Computed values

According to r²SCAN, TbNiGe2 [No. 63] has a ρ(300 K) of 25.0 μΩ-cm.
According to r²SCAN+U, SrTi4O8 [No. 2] has a F_vib including zero-point energy at 50 K of 68 meV/atom, a F_vib including zero-point energy at 100 K of 67 meV/atom, a F_vib including zero-point energy at 200 K of 59 meV/atom, a F_vib including zero-point energy at 298 K of 44 meV/atom, a F_vib including zero-point energy at 600 K of -37 meV/atom and a F_vib including zero-point energy at 1000 K of -200 meV/atom.
According to HSE06 with spin–orbit coupling, free carriers (electrons) in Sr2ZnN2 [No. 139] has a maximum PF/τ at 300 K with a Seebeck coefficient of at least 100 μV/K in magnitude of 3.0 ×10¹⁰ W/(m K² s).
According to r²SCAN, NaIO2F2 [No. 63] has a formation energy per atom of -1.51 eV atom⁻¹. In experiments on it, the formation enthalpy is -848.7 kJ/mol (298 K, solution calorimetry).
According to r²SCAN, bismuth tungstate (Bi2WO6) [No. 41] has a percent change in lattice parameter a per 1% change in volume of 0.19, a percent change in lattice parameter b per 1% change in volume of 0.45 and a Δc/c (%) per 1% ΔV/V of 0.36.
At the PBEsol+U level, MgMnTi(PO4)3 [No. 9] shows a highest longitudinal piezoelectric constant e of 0.36 C/m2, a largest longitudinal piezoelectric charge coefficient of 2.7 pC/N, a largest shear component of the piezoelectric strain tensor of 3.7 pC/N, a magnitude of the hydrostatic piezoelectric coefficient d_h of 1.8 pC/N, a max. longitudinal piezo voltage constant g of 28.2 mV m/N and a max. coupling kt² of 0.8 %.
According to r²SCAN, Sr2Cu2ZnO2S2 [No. 139] has an ε_∞ of 5.92, a phonon contribution to the static permittivity of 12.8, a refraction index of 2.43, a birefringence Δn of 0.082, a normal-incidence reflectivity from ε_∞ of 0.174 and an electronic polarizability α_e of 21.0 Å³ per formula unit.
At the PBEsol with spin–orbit coupling level, NaZr2AsTe2 [No. 166] shows a ħω_ph at 50% of cumulative ρ(77 K) of 9.8 meV.
According to r²SCAN with spin–orbit coupling, free carriers (electrons) in BaMg2(PO4)2 [No. 148] has a (S²σ/τ)_max at T = 300 K of 2.8 ×10¹⁰ W/(m K² s), a (S²σ/τ)_max at T = 600 K of 7.6 ×10¹⁰ W/(m K² s) and a (S²σ/τ)_max at T = 900 K of 14 ×10¹⁰ W/(m K² s).
At the r²SCAN with spin–orbit coupling level, electrons in Ba2LuTaO6 [Fm-3m] shows a maximum PF/τ at 300 K with a Seebeck coefficient of at least 100 μV/K in magnitude of 15 ×10¹⁰ W/(m K² s).
According to HSE06 with spin–orbit coupling, hole-type charge carriers in kesterite-type Cu2ZnGeTe4 has a maximum PF/τ at 600 K with a Seebeck coefficient of at least 100 μV/K in magnitude of 14 ×10¹⁰ W/(m K² s) and a maximum PF/τ at 900 K with a Seebeck coefficient of at least 100 μV/K in magnitude of 31 ×10¹⁰ W/(m K² s).
At the r²SCAN with spin–orbit coupling level, electrons in NdSb [Fm-3m] (remark: The undoped crystal's own electrons and holes change the coefficient by 10 μV/K or more up to 10²⁰ per cm³ at 300 K, up to 10²¹ at 600 K and up to 10²¹ at 900 K, and the second set's often at heavier doping and lower temperature too. Those values hang on the overlap, and on giving electrons and holes the same relaxation time. r2SCAN can close a real gap. In the DFT code and without spin-orbit coupling, HSE06 gives these bands no gap) shows a thermopower at 900 K for a doping level of 1e+18 cm⁻³ of -20 μV/K, a thermopower at 900 K for a doping level of 1e+19 cm⁻³ of -20 μV/K, a thermopower at 900 K for a doping level of 1e+20 cm⁻³ of -22 μV/K and a thermopower at 900 K for a doping level of 1e+21 cm⁻³ of -32 μV/K.